First-principles data

Compound  Symmetry  System  measured  Method  Remark  Result
Sr2SnO4  P42/ncm  Cr substituting for Sn (CrSn), 1 of 4 replaced  undoped Sr2SnO4 (Cmce): optical gap = 4.6 eV (roughly, at an unstated temperature, by optical absorption)  PBEsol+U  doubtful  calculated widest gap near the Fermi level 0.946 eV
MnFe4B2P  Fmmm  Te substituting for P (TeP), 1 of 4 replaced  -  HSE  -  density of states within about 0.4 eV of the Fermi level 0.272 states/eV per atom; spin polarisation near the Fermi level -20.76 %; net spin moment of the cell 48.81 μB; largest spin moment on one atom 3.106 μB
Y3ScO  R-3m  Cl substituting for O (ClO), 1 of 7 replaced  -  r²SCAN  -  density of states within about 0.4 eV of the Fermi level 1.167 states/eV per atom
Bi3SbGa2Te9  Cm  2D sheet, 2 layers thick  -  HSE03  -  calculated smallest direct gap 0.750 eV
Sc5Ga3  C2/m  Ge substituting for Ga (GeGa) (site 2 of 2), 1 of 12 replaced  -  r²SCAN  doubtful  density of states within about 0.4 eV of the Fermi level 0.776 states/eV per atom
alpha-SnS  Pnma  Ca substituting for Sn (CaSn), 1 of 16 replaced  -  HSE  -  substitution energy -3.13 eV
Sr2MgZnBi4  I-4m2  (100) surface, 6.8 Å film  -  r²SCAN+SOC  doubtful: it includes the strain energy of another functional's geometry  surface energy 0.56 J/m²
Ta11TiAl3C9  Cm  two solute atoms far from each other  -  MS-B86bl  -  density of states within about 0.4 eV of the Fermi level 0.274 states/eV per atom
Yb3Si5  P31m  Zn substituting for Si (ZnSi) (3-fold site), 1 of 15 replaced  -  r²SCAN  -  substitution energy 0.72 eV
Ge4SSe3  P21/m  -  -  r²SCAN+rVV10  -  electron effective mass 0.26 electron masses
CdCN2  R-3m  Ge substituting for N (GeN), Ge doping level: 3.85%  -  GGA-PBEsol  -  net spin moment of the cell 0.999 μB; largest spin moment on one atom 0.072 μB
HgZnSeTe  P-4m2  Li substituting for Zn (LiZn) (next to 4 Se), 1 of 8 replaced  -  r²SCAN  -  substitution energy -0.42 eV
Hf3NbN4  R-3m  (11-20) surface, 6.3 Å thick  -  HISS  -  work function 3.18 eV
Sr2PdNiAs4  Amm2  (010) surface, 11.1 Å thick  -  r²SCAN  -  density of states within about 0.2 eV of the Fermi level 0.519 states/eV per atom
Li2SiSe3  Cmc21  -  -  r²SCAN  -  bulk modulus 32 GPa
Bi2S2Se  R-3m  2D sheet, 1-layer slab  -  PBEsol+D3(BJ)  -  ionization energy 6.23 eV
Rh5Co  P-3m1  (10-10) surface, 6.9 Å thick  -  r²SCAN+rVV10  doubtful  density of states within about 0.2 eV of the Fermi level 1.349 states/eV per atom; spin polarisation near the Fermi level -8.42 %; largest spin moment on one atom 2.201 μB
Y2CI2  P-3m1  2D sheet, 1-layer slab  -  optB86b-vdW  -  hole mass (harmonic mean over directions) 0.341 m_e
NaPb2O6I  P21/c  F substituting for O (site 3 of 3), 1 in 24  -  HSE  -  substitution energy -0.65 eV
ScHfTaO6  P42nm  neutral Sc vacancy (VSc), simulation box of 36 atoms  -  r²SCAN  -  mean outward shift of the defect site's first shell of neighbours 0.155 Å; largest shift of a host atom 0.178 Å
Rh  Fm-3m  Ni substituting for Rh, 1 in 27  -  AM05  doubtful: it includes the strain energy of another functional's geometry  substitution energy 0.27 eV
Zr4TiN5  I4/m  -  -  r²SCAN  -  formation energy -1.91 eV per atom
In7GaAs6Sb2  Pm  -  -  SCAN0  doubtful  calculated widest gap near the Fermi level 0.564 eV; calculated gap between filled and empty levels 0.564 eV
Hf2IrSi2  -  (100) film, about 8 Å thick (on the ordered crystal's own axes)  -  r²SCAN  -  work function 4.40 eV